Computed values

Formula	Space group	Method	Average volume per atom [Å³/atom]	experimental value
Mg2SbAs3	Cmc21	PET-MAD-S 1.6+D3(BJ) (machine-learned potential)	27.1	-
V2GaSi3	Fdd2	DFT (PBEsol)	14.7	-
BaSrW2O8	I-4	mBEEF	16.3	-
Ga3Al2As5	C2/m	GFN1-xTB (tight binding)	18.3	-
RuZn3	I4/mmm	PET-MAD-S 1.6 (machine-learned potential)	13.4	volume = 13.80 Å³/atom (293 K, diffraction)
Pb3SeTe2	P4/nmm	PET-OMAD-S (machine-learned potential)	31.9	-
Na2WO4	R-3	MACE-MPA-0 (machine-learned potential)	19.6	Na2WO4 (Fd-3m): volume = 13.59 Å³/atom (298 K, diffraction)
BaSeAs2O8	C2/m	BLYP+D3	15.8	-
Ca2Ag8BiSb	P-4m2	HSE06 hybrid DFT	21.6	-
Ir2Zn2B	P4/mbm	DFT (PBEsol)	13.2	Ir2Zn2B (Cmcm): volume = 12.73 Å³/atom (diffraction)
InSiTe3	P-31m	r2SCAN+rVV10	31.4	-
Cs2LaBiSe4	P2/m	HSE06 hybrid DFT	35.2	-
La2Pd4Pt2Ga	C2/m	DFT (PBEsol)	18.5	-
Cd2Hg3Se2Te3	Cm	Stillinger-Weber (force field)	31.4	-
Rb2TeAt6	I4/m	DFT (PBEsol)	44.4	-
YAlNb2O8	C2	vdW-DF-cx	10.8	-
Mn2IrO4	Cmmm	vdW-DF-cx	11.0	-
Ag3Cu2	P4/nmm	DFT (PBEsol)	14.5	-
V5Sn	Cmmm	r2SCAN meta-GGA	14.4	-
delta-TaNO	-	r2SCAN+rVV10	13.0	TaNO (P21/c): volume = 10.66 Å³/atom (diffraction)
CoPd3	P63/mmc	SevenNet-0 (machine-learned potential)	14.6	-
ScHfSn	P4/nmm	DFT (PBEsol)	22.6	-
Al4BN4P	Cm	PET-OMat-S (machine-learned potential)	10.9	-
L12 MnPd3	Pm-3m	MACE-MPA-0 (machine-learned potential)	15.4	MnPd3 (I4/mmm): volume = 14.83 Å³/atom (diffraction)